First-principles data

trigonal Pb3S2Se in P-3m1, #164 was studied in HSE06, where its calculated direct band gap equals 0.841 eV.
Within PBEsol, monoclinic Cd4Hg2S3Se3 in Cm, #8 is found to have an effective mass of electrons of 0.04 m₀.
rhombohedral ordered PbS0.375Se0.125Te0.5 in R-3m, #166 was studied in r2SCAN, where its formation energy per atom equals -0.58 eV per atom.
tetragonal BaPt2Zn2 in I4/mmm, #139 (under 3 GPa) was studied in vdW-DF3-opt2, where its DOS near E_F (about ±0.2 eV) equals 0.367 states/eV per atom.
cubic YAlF6 in Fm-3m, #225 was studied in r2SCAN, where its lowest zone-center optical phonon frequency (negative if imaginary) equals -25.45 cm^-1.
Within PBEsol, orthorhombic TiTa2C2 in Immm, #71 is found to have a lowest zone-center optical phonon frequency (negative if imaginary) of 161.1 cm^-1, an electron-phonon coupling constant λ of 0.401 and an electronic mean free path at T = 300 K of 6.064 nm.
Within r2SCAN+rVV10, TiRuGe in P-62m is found to have a DOS near E_F (about ±0.2 eV) of 0.558 states/eV per atom.
monoclinic Cd2SrWO6 in C2/m, #12 was studied in DD-RSH-CAM+SOC, where its calculated direct band gap equals 4.545 eV.
Within r2SCAN, β-BaZrF6 is found to have a volume of 15.0 Å³ per atom. Experimentally, it has a volume of 15.02 Å³/atom (293 K, diffraction).
Within r2SCAN, layered perovskite Rb2MnF4 (remark: not the ground state) is found to have a net magnetization of 0.71 μ_B/atom.
Within PBEsol, triclinic Sc4La3BiO12 in P1, #1 (under biaxial strain of -1% in the (001) plane) is found to have an E_strain of 1.844 meV per atom and a mean in-plane stress σ_∥ (positive = tensile) of -2.265 GPa.
CsGaSbH in P3m1 was studied in LDA (remark: without LO-TO splitting), where its highest optical phonon frequency at Γ equals 1621 cm^-1.
Within rVV10, monoclinic ScTeBr in C2/m, #12 is found to have a hole effective mass m_h* harmonically averaged over directions of 0.518 m₀.
Within PBEsol, orthorhombic LaTaN2O in Pmc21, #26 is found to have a lowest zone-center optical phonon frequency (negative if imaginary) of 75.23 cm^-1, an average ε_∞ of 9.801 and a mean long-wavelength refractive index of 3.131.
orthorhombic ordered Mg0.75Cd0.25Se in Cmmm, #65 (lattice parameters set to Mg3ZnSe4 values) was studied in mBJ, where its calculated band gap equals 1.84 eV.
Ca5MgSSe5 in Cm was studied in HSE06, where its formation energy per atom equals -2.07 eV per atom.
Within r2SCAN, tetragonal Sc2RuCd2 in I4/mmm, #139 (lattice parameters set to Sc2RuZn2 values) is found to have a mean nearest-neighbor separation of 2.738 Å and an average nearest-neighbor distance at the 14-coordinate Cd site of 3.025 Å.
half-Heusler ErPtBi ((001)-plane biaxial strain: +2%, cell clamped out of plane) was studied in PBEsol, where its average band velocity magnitude at E_F equals 0.712 10⁵ m/s, its spin polarization near E_F equals -90.13 %, its max. atomic spin moment m_s equals 2.615 μ_B and its mean in-plane stress σ_∥ (positive = tensile) equals 3.672 GPa.
monoclinic Al2B4As3P3 in Cm, #8 was studied in r2SCAN, where its volume equals 15.5 Å³ per atom.
cubic ZnCu3O4 in Pm-3m, #221 was studied in rVV10 (remark: doubtful: the cell and its end members may not have kept one structure), where its ΔE_mix vs. Fm-3m ZnO and Fm-3m CuO equals -0.578 meV per atom.
Within HSE06, monoclinic HPbSeCl in C2/m, #12 (under biaxial strain of +3% in the (001) plane) is found to have a calculated direct band gap of 2.552 eV.
Within HSE06, Cu2HgSnSTe2Se in Cm (remark: without LO-TO splitting) is found to have a highest optical phonon frequency at Γ of 307 cm^-1.
Within HSE06, orthorhombic HfTaCN in Pmma, #51 (remark: doubtful: it includes the strain energy of another functional's geometry) is found to have a formation energy per atom of -1.04 eV per atom.
Within PET-OMAD-S (machine-learned potential), cubic Pd3In in Pm-3m, #221 (uniaxially strained by +2% along [001], zero transverse strain) is found to have an E_strain of 3.520 meV per atom and a uniaxial stress σ (positive in tension) of 3.509 GPa.
Within PBEsol+DMFT, AlB2-type CrB2 ((11-20)-plane biaxial strain: +2.25%, cell clamped out of plane) is found to have a calculated band gap of 0.00 eV. Measurements on unstrained CrB2 (P6/mmm) find a band gap of 0 eV (a metal, no gap).
Within r2SCAN, trigonal Tl2AgIrCl6 in P-3m1, #164 (remark: without LO-TO splitting) is found to have a highest optical phonon frequency at Γ of 316 cm^-1.
TlCdPCl6 in P312 was studied in MACE-MPA-0 (machine-learned potential), where its volume equals 30.9 Å³ per atom.
tetragonal YLa2Ga3 in P4/mmm, #123 was studied in HSE06, where its calculated band gap equals 0.00 eV.
orthorhombic LuSc2InGaN5 in Imm2, #44 was studied in SevenNet-0+D3(BJ) (machine-learned potential) (remark: doubtful: the cell and its end members may not have kept one structure), where its ΔE_mix vs. Imm2 Sc3InGaN5 and Imm2 Lu3InGaN5 equals 7.881 meV per atom.
tetragonal ordered Rb0.5Na0.5ZnP in P4mm, #99 was studied in PBEsol, where its lowest zone-center optical phonon frequency (negative if imaginary) equals 76.76 cm^-1.
Within HSE06, monoclinic Au2GeS3 in Cc, #9 is found to have a volume of 24.1 Å³ per atom.
Within LDA, Lu2Si2O7 in Fd-3m is found to have a calculated direct band gap of 5.162 eV. Experiment gives Lu2Si2O7 (C2/m) an optical gap of 7.15 eV (10 K, exciton peak in synchrotron VUV luminescence excitation).